rVV10 predicts that Ga2AlInTeSe3 (#8) (remark: without LO-TO splitting) has a highest-frequency Γ mode without LO–TO splitting of 351 cm⁻¹.
vdW-DF3-opt2 gives Ba2CaH6 (Fm-3m) (remark: without LO-TO splitting) a highest-frequency Γ mode without LO–TO splitting of 1194 cm⁻¹.
DFT (PBEsol) predicts that SnY2CaO6 (#146) (+4.5% equibiaxial strain in (10-10), other strain components zero) (remark: without LO-TO splitting) has a highest-frequency Γ mode without LO–TO splitting of 532 cm⁻¹.
DFT (PBEsol) gives CuPt-ordered GaAs0.5Sb0.5 (remark: without LO-TO splitting) a highest-frequency Γ mode without LO–TO splitting of 249 cm⁻¹.
DFT-LDA predicts that RhVSb (#216) (at a pressure of 2.5 GPa) (remark: without LO-TO splitting) has a highest-frequency Γ mode without LO–TO splitting of 240 cm⁻¹.
DFT (PBEsol) predicts that MgGa2Si2 (I4/mmm) (remark: without LO-TO splitting) has a highest-frequency Γ mode without LO–TO splitting of 278 cm⁻¹.
PET-OMat-S (machine-learned potential) predicts that Zn2Pt4HfY (#187) (remark: without LO-TO splitting) has a highest-frequency Γ mode without LO–TO splitting of 210 cm⁻¹.
r2SCAN meta-GGA gives CoSrF6 (#166) (uniaxial [1-100] strain of +2.25%) (remark: without LO-TO splitting) a highest-frequency Γ mode without LO–TO splitting of 582 cm⁻¹.
rVV10 predicts that GaGeTe (#12) (uniaxial [100] strain of +2.25%) (remark: doubtful: it relaxed to a cell whose proportions differ from the given one's by over 8%; without LO-TO splitting) has a highest-frequency Γ mode without LO–TO splitting of 259 cm⁻¹. In the lab, unstrained GaGeTe (alpha, trigonal layered, R-3m) shows a highest zone-centre phonon of 296 cm⁻¹ (300 K, Raman scattering).
r2SCAN meta-GGA predicts that GaRhFeZr (#216) (remark: without LO-TO splitting) has a highest-frequency Γ mode without LO–TO splitting of 235 cm⁻¹.
r2SCAN meta-GGA gives Na2H2ClF3 (#6) (+4.5% equibiaxial strain in (001), other strain components zero) (remark: without LO-TO splitting) a highest-frequency Γ mode without LO–TO splitting of 2332 cm⁻¹.
DFT (PBEsol) predicts that monoclinic WP2 (uniaxial [100] strain of +3%) (remark: without LO-TO splitting) has a highest-frequency Γ mode without LO–TO splitting of 452 cm⁻¹. Experimentally, unstrained WP2 (C2/m) has a highest zone-centre phonon of 508 cm⁻¹ (single crystal, Raman scattering).
HSE06 hybrid DFT predicts that TaB (Cmcm) (+1.5% uniaxial strain along [001]) (remark: without LO-TO splitting) has a highest-frequency Γ mode without LO–TO splitting of 594 cm⁻¹.
r2SCAN meta-GGA predicts that Pd2B (#58) (ε = +2% along [001], all other strain components zero) (remark: without LO-TO splitting) has a highest-frequency Γ mode without LO–TO splitting of 549 cm⁻¹.
HISS predicts that Al2In2PAs3 (#160) (+3.38% shear deformation between [1-100] and [11-20]) (remark: without LO-TO splitting) has a highest-frequency Γ mode without LO–TO splitting of 387 cm⁻¹.
r2SCAN meta-GGA predicts that Cu4SSeTe2 (P3m1) (remark: without LO-TO splitting) has a highest-frequency Γ mode without LO–TO splitting of 269 cm⁻¹.
r2SCAN meta-GGA predicts that SrRaBr4 (#166) (remark: without LO-TO splitting) has a highest-frequency Γ mode without LO–TO splitting of 116 cm⁻¹.
GFN1-xTB (tight binding) gives PbSi5C6 (#25) (remark: without LO-TO splitting) a highest-frequency Γ mode without LO–TO splitting of 839 cm⁻¹.
DFT (PBEsol) gives Ra4S3O (#12) (remark: without LO-TO splitting) a highest-frequency Γ mode without LO–TO splitting of 266 cm⁻¹.
PET-MAD-S 1.6+D3(BJ) (machine-learned potential) predicts that MgCa3PNI2 (#6) (remark: without LO-TO splitting) has a highest-frequency Γ mode without LO–TO splitting of 444 cm⁻¹.
DFT (PBEsol) gives LaLiSTe (#156) (remark: without LO-TO splitting) a highest-frequency Γ mode without LO–TO splitting of 364 cm⁻¹.
DFT-LDA predicts that GaCa3O (#221) (remark: without LO-TO splitting) has a highest-frequency Γ mode without LO–TO splitting of 334 cm⁻¹.
MACE-MPA-0 (machine-learned potential) predicts that GaInS2Se (#8) (remark: without LO-TO splitting) has a highest-frequency Γ mode without LO–TO splitting of 308 cm⁻¹.
r2SCAN+rVV10 gives h-BN (at a pressure of 8 GPa) (remark: without LO-TO splitting) a highest-frequency Γ mode without LO–TO splitting of 1395 cm⁻¹. As measured, BN (hexagonal, AA' stacking, P63/mmc) at ambient pressure has a highest zone-centre phonon of 1367 cm⁻¹ (infrared spectroscopy).